formula & symmetry & case & theory & mean atomic volume [Å^3/atom] & measured \\
\hline
ordered Cd$_{0.5}$Zn$_{0.5}$F$_{2}$ & #65 & - & DFT (PBEsol) & 13.3 & - \\
MnCuAlSn & #99 & - & DFT (PBEsol) & 15.0 & - \\
PbSi$_{3}$C & #12 & P = 2 GPa & rev-vdW-DF2 & 17.9 & - \\
TaAl$_{2}$ & #191 & - & DFT (PBE) & 16.3 & - \\
ordered In$_{0.5}$Al$_{0.5}$P & #156 & - & DFT (PBEsol) & 22.8 & - \\
CuPt-ordered Al$_{0.5}$Ga$_{0.5}$As & - & - & PET-OMat-S (machine-learned potential) & 23.7 & - \\
GeSn$_{2}$ & #164 & P = 1.5 GPa & PET-OMAD-S (machine-learned potential) & 29.7 & - \\
LuBiTa$_{2}$Se$_{8}$ & #8 & - & DFT (PBEsol) & 27.5 & - \\
IrCoSi$_{2}$ & #4 & - & MACE-MPA-0 (machine-learned potential) & 12.1 & - \\
Au$_{2}$In$_{2}$Bi & #156 & - & DFT (PBEsol) & 24.3 & - \\
Li$_{2}$GeMoO$_{6}$ & #148 & - & DFT (r2SCAN) & 9.5 & - \\
dialuminum trisulfide & #9 & under biaxial strain of -1.5% in the (001) plane & DFT (PBEsol) & 20.7 & - \\
ordered Mo$_{0.25}$W$_{0.75}$S$_{2}$ & #160 & - & GFN1-xTB (tight binding) & 17.0 & - \\
lithium manganese dioxide & #59 & under biaxial strain of +1% in the (010) plane & DFT (PBEsol) & 9.1 & unstrained LiMnO2 (Pmmn): volume 9.26 Å³/atom (diffraction) \\
KCu$_{2}$NbSe$_{4}$ & #40 & under biaxial strain of -1.6% in the (001) plane & DFT (PBE) & 26.4 & unstrained KCu2NbSe4 (Ama2): volume 25.42 Å³/atom (diffraction) \\
YSc$_{4}$InN$_{6}$ & #12 & - & DFT (r2SCAN) & 12.2 & - \\
ordered Ta$_{0.5}$Nb$_{0.5}$As$_{0.25}$P$_{0.75}$ & #5 & [010] axis strained uniaxially by -1% & PET-MAD-S 1.6 (machine-learned potential) & 16.2 & - \\
α-lithium metagallate & #166 & [11-20] axis strained uniaxially by +1.2% & MACE-MPA-0+D3(BJ) (machine-learned potential) & 8.8 & unstrained LiGaO2 (Pna21): volume 10.75 Å³/atom (diffraction) \\
zinc-blende Si$_{0.5}$Ge$_{0.5}$ & - & - & WC & 21.3 & - \\
CdZnHg2Te4 & P-42m & +1% uniaxial strain along [001] & CHGNet 0.3.0 (machine-learned potential) & 34.9 & - \\
InBNAs & #156 & - & rev-vdW-DF2 & 16.1 & - \\
WRuC & #160 & - & DFT (r2SCAN) & 11.7 & - \\
BaH2 & Pnma & - & DFT (PBEsol) & 17.5 & volume 18.54 Å³/atom (diffraction) \\
In$_{5}$GaP$_{6}$ & #157 & - & PET-OMat-S (machine-learned potential) & 25.4 & - \\